crystal & symmetry & case & functional & remark & result & lab value \\
\hline
Cu₃SbSe₄ & I-42m & -1% uniaxial strain along [001] & DFT-PBEsol & - & N(E) within ~0.2 eV of E_F 0.328 states/eV per atom; elastic strain energy 0.348 meV/atom; longitudinal stress in uniaxial tension (+) or compression (−) -0.379 GPa & - \\
Ru5CuGa4 & P4/mmm & - & DFT-PBEsol & - & N(E) within ~0.2 eV of E_F 1.095 states/eV per atom & - \\
Co7Ni2 & P-31m & - & PBEsol+DMFT & - & largest local d moment surviving at long times in the paramagnet 0.971 Bohr magnetons; max. instantaneous d moment 1.659 Bohr magnetons; effective mass enhancement 2.341 & - \\
AuMgP & P6₃/mmc & at 8 GPa & vdW-DF2 & - & mean atomic volume 18 A^3/atom & - \\
Ga₅NAs₃P & R3m & - & DFT-PBEsol & - & E_f -0.2 eV/atom & - \\
AlIn₄N₃P₂ & Cm & - & DFT-PBEsol & - & mean atomic volume 18 A^3/atom & - \\
YMgNaI₆ & P312 & on the lattice of NaMgBiI6 & DFT-PBEsol & - & calculated smallest valence-to-conduction band gap at the same k-point 2.821 eV & - \\
As & Pm-3m & - & DFT (LDA) & - & mean atomic volume 19 A^3/atom & As (R-3m): volume 21.33 Å³/atom (78 K, diffraction) \\
L10 PtCo & P4/mmm & +3.38% shear strain between [100] and [001] & DFT-PBEsol & - & N(E) within ~0.2 eV of E_F 1.107 states/eV per atom; mean Fermi velocity ⟨v_F⟩ 3.823 10⁵ m/s; electron spin polarization in an energy window around E_F -61.71 %; maximum local spin moment 1.799 Bohr magnetons; elastic strain energy 6.956 meV/atom; shear stress component 5.102 GPa & PtCo (P4/mmm): ordered moment 1.7 μB (for Co, on a powder) \\
CuAg₂PTe₄ & I-4 & - & optB86b-vdW & doubtful: it includes the strain energy of another functional's geometry & E_f 0.1 eV/atom & - \\
AlRhSr₂ & R3m & - & DFT-HSE06 & - & N(E) within ~0.2 eV of E_F 0.497 states/eV per atom; mean Fermi velocity ⟨v_F⟩ 5.063 10⁵ m/s; polycrystalline shear modulus in the Voigt-Reuss-Hill approximation 8.33 GPa; Young's modulus (Voigt–Reuss–Hill average) 22.70 GPa; C11 58.81 GPa; C12 38.85 GPa & - \\
Nb12As3P & Fm-3 & - & DFT-r2SCAN & - & E_f -0.5 eV/atom & - \\